DFT results

YFBr2 (P63/mmc), sheet, 3 layers
functional: DFT-LDA
cleaving energy: 0.2 J/m2

Zn2NI (Pnma)
functional: evGW0@r2SCAN
calculated maximum gap around the Fermi energy: 3.262 eV
calculated HOMO-LUMO energy gap ΔE_HL: 3.262 eV

LaNi2GeN (Cmcm), (100) surface, 3.7 Å film
functional: r2SCAN meta-GGA
D(E) averaged from about 0.2 eV below to about 0.2 eV above E_F: 0.565 states/eV per atom

B2 RuTi (Pm-3m), Sc substitutional on Ru (ScRu), x_Sc = 25%
functional: WC+SOC
D(E) averaged from about 0.4 eV below to about 0.4 eV above E_F: 0.964 states/eV per atom

PbCdRb2 (Cmcm), Bi substitutional on Pb (BiPb), sublattice concentration 1/8
functional: PET-OMat-S (machine-learned potential)
energy of substitution: -0.4 eV

Ti2NbHf3C6 (C2/m), neutral Hf antisite on the Ti site (HfTi), 24-atom host supercell
functional: r2SCAN meta-GGA
mean outward relaxation of the nearest neighbours around the defect: 0.041 Å
greatest distance moved by any host atom: 0.044 Å

Co2IrTi3 (P-3m1), Mn substitutional on Co (MnCo) (site 2 of 3), sublattice concentration 1/12
functional: HSE06 hybrid DFT
D(E) averaged from about 0.4 eV below to about 0.4 eV above E_F: 0.362 states/eV per atom
spin polarisation near the Fermi level: 58.33 %
total spin magnetic moment of the cell: 14.07 Bohr magnetons
maximum site-projected spin moment: 1.814 Bohr magnetons

NiAs-type NbS (P6_3/mmc)
functional: SG4
remark: doubtful: it includes the strain energy of another functional's geometry
enthalpy of formation: -1.1 eV/atom

martensitic SnCo2Nb, neutral Nb vacancy (VNb) (14-fold site), 32-atom host supercell
functional: HSE03
D(E) averaged from about 0.4 eV below to about 0.4 eV above E_F: 0.169 states/eV per atom
spin polarisation near the Fermi level: 70.85 %
total spin magnetic moment of the cell: 19 Bohr magnetons
maximum site-projected spin moment: 1.510 Bohr magnetons

Cd2MgSTe2(010) slab (Cm), film thickness 6.6 Å
functional: HISS+SOC
calculated min. direct gap: 2.975 eV

GaHf4GeC2 (P-6m2)
functional: HSE06 hybrid DFT
remark: doubtful: it includes the strain energy of another functional's geometry
enthalpy of formation: -0.9 eV/atom

IrF3 (R-3c)
functional: r2SCAN meta-GGA
length of lattice vector a: 4.941 Å
unit-cell edge length c: 13.72 Å
mass per unit volume: 8.558 g/cc
mean distance to the closest neighbouring atom: 2.012 Å
minimum nearest-neighbour distance: 2.012 Å
observed: a = 4.93, c = 13.83 Å (VF3 type)

W3NbS6Se2 (P-6m2), neutral Se antisite on the W site (SeW) (site 2 of 2), 36-atom host supercell
functional: OFR2
D(E) averaged from about 0.4 eV below to about 0.4 eV above E_F: 0.290 states/eV per atom

FeScGe (I4/mmm)
functional: DFT (PBEsol)
elastic stiffness constant C13: 75.36 GPa
elastic stiffness constant C33: 190.9 GPa
elastic stiffness constant C44: 44.40 GPa
maximum site-projected spin moment: 0.355 Bohr magnetons
Poisson's ratio (Hill): 0.258
v_L (polycrystal): 5.712 km/s
observed: FeScGe (hexagonal Fe2P-type, P-62m): ordered moment = 0.53 μB (single crystal, for Fe, 4 K, single-crystal neutron diffraction)

Al3Ir (P6_3/mmc), Pd substitutional on Ir (PdIr), x_Pd = 12.5%
functional: HSE06 hybrid DFT
D(E) averaged from about 0.4 eV below to about 0.4 eV above E_F: 0.190 states/eV per atom

In2YRbI6 (R3)
functional: PET-MAD-S 1.6 (machine-learned potential)
enthalpy of formation: -1.3 eV/atom